rSCAN predicts that orthorhombic potassium palladium sulfide (K2PdS2) (Pbam) (remark: doubtful: it includes the strain energy of another functional's geometry) has a relative energy vs. the Immm polymorph of 23.71 meV atom⁻¹. PET-MAD-S 1.6+D3(BJ) (machine-learned potential) predicts that C6H4Br2S (P21/c) (at 1.5 GPa) has an atomic volume of 12.8 Å³/atom. Measurements on C6H4Br2S (P21/c) at ambient pressure find a volume of 14.62 Å³/atom (173 K, diffraction). DFT (PBEsol) predicts that cubic Li-V-Pt-Hg compound LiVPtHg (F-43m) has an atomic volume of 14.9 Å³/atom. PET-MAD-S 1.6 (machine-learned potential) gives Cu2CdSnS2Se2 (P1) (P1 order with 50% unlike pairs) an atomic volume of 22.8 Å³/atom. HSE06+D3 gives triclinic C11H13ClN2O (P-1) (under uniaxial strain of +1% in the [100] direction) an atomic volume of 9.6 Å³/atom. Experiment gives unstrained C11H13ClN2O (P-1) a volume of 9.93 Å³/atom (296 K, diffraction). HISS gives triclinic C4H8N2O2Se (P-1) (4.5 GPa) a computed minimum direct energy gap of 3.543 eV and a hole effective mass (harmonic mean over directions) of 2.329 m_e. vdW-DF-C09 gives cubic Co-Ir compound CoIr3 (Pm-3m) ((001) plane strained biaxially by +2.4%) an average DOS within approximately ±0.2 eV of the Fermi level of 1.482 states/eV per atom, a ⟨vF⟩ of 3.897 10⁵ m/s, a total energy per atom referenced to zero strain of 25.39 meV atom⁻¹ and a direction-averaged in-plane stress σip (positive for tension) of 11.43 GPa. r2SCAN-L predicts that tetragonal calcium rhodium arsenide (CaRhAs) (P4_2/mmc) (remark: doubtful) has a reflectance at 589 nm of 50.67 %, a real refractive index (589 nm) of 1.020, an optical constant k at λ = 589 nm of 2.047 and a real refractive index (193 nm) of 1.579. AM05 gives rhombohedral ordered Mg0.6Hg0.4Se0.2Te0.8 (R3m) a computed minimum direct energy gap of 0.647 eV. hybrid DFT (HSE06) gives Mn2NiMoO6 (R3) (remark: doubtful) a net magnetic moment μ of 0.80 Bohr magnetons per atom. r2SCAN+rVV10 predicts that gamma-PdCl2 (P2_1/c) has an a-axis lattice constant of 5.517 Å, a lattice parameter b of 3.829 Å, a cell length c of 6.456 Å, a crystal density of 4.529 g/cc, a mean distance to the closest neighbouring atom of 2.313 Å and a lattice parameter β (conventional cell) of 107.6 degrees. Experiment gives PdCl2 (orthorhombic, Pnnm) a density of 4 g/cm³ (291 K). mBEEF gives gamma-MoC (P-6m2) an atomic volume of 10.2 Å³/atom.